| Crystal | Space group | System | measured | Functional | Remark | Volume [Å³/atom] |
|---|---|---|---|---|---|---|
| Y₂AuZn | Pm, No. 6 | - | - | MACE-MPA-0 (machine-learned potential) | doubtful | 24.1 |
| ScPdSi | P6̄2m, No. 189 | - | - | r2SCAN+rVV10 | - | 16.2 |
| Zr₂TiNbN₄ | P3m1, No. 156 | - | - | DFT (PBEsol) | - | 10.8 |
| Ba₂PdO₄ | Cmmm, No. 65 | - | - | DFT (PBEsol) | - | 19.0 |
| epsilon-Ti2N | P42/mnm | - | volume 12.37 Å³/atom (diffraction) | PET-OMat-S (machine-learned potential) | - | 12.4 |
| Ta₅V | P4/mmm, No. 123 | under uniaxial strain of +3% in the [110] direction | - | DFT (r2SCAN) | - | 17.4 |
| LiAg₂SO₄F | P4̄2m, No. 111 | - | - | SevenNet-l3i5 (machine-learned potential) | - | 13.5 |
| ZnTe | R3m, No. 160 | - | ZnTe (F-43m): volume 28.22 Å³/atom (diffraction) | MACE-MPA-0 (machine-learned potential) | - | 29.9 |